DFT results

LiLuS₂ (#166); an optimally tuned hybrid with spin-orbit coupling; calculated electronic band gap 3.47 eV
TlVCl₃ (#221); HSE; calculated electronic band gap 3.62 eV
LiAlSiO₄ (#82); HSE; calculated electronic band gap 7.09 eV
RbV(AsO₄)₂ (#12); r²SCAN; calculated electronic band gap 1.30 eV
monoclinic La₂CoMnO₆; GGA-PBE; calculated electronic band gap 0.00 eV
PbBr2 (R-3m); HSE; calculated electronic band gap 3.42 eV; vs expt.: PbBr2 (Pnma): band gap = 4.1 eV (8 K, two-photon excitation spectroscopy)
Cu2ZnGa2S5 (C2221); HSE; calculated electronic band gap 2.27 eV
CsTiBr₃ (#194); r²SCAN; calculated electronic band gap 0.89 eV
LiCaAgC₄ (#1); HSE06 with spin-orbit coupling; calculated electronic band gap 3.96 eV
Co(OH)₂ (#12); r2SCAN+rVV10; calculated electronic band gap 1.09 eV
YMgAu₂ (#225); r²SCAN; calculated electronic band gap 0.00 eV
KCuWS4 (I-4); r²SCAN; calculated electronic band gap 1.58 eV
LaYCl₃ (#12); HSEsol; calculated electronic band gap 0.73 eV
Na2TiS3 (C2/m); HSE; calculated electronic band gap 2.04 eV
Yb₃O₄Br (#63); r2SCAN+rVV10; calculated electronic band gap 0.52 eV
Cs₃ZnCl₅ (#140); HSE; calculated electronic band gap 5.88 eV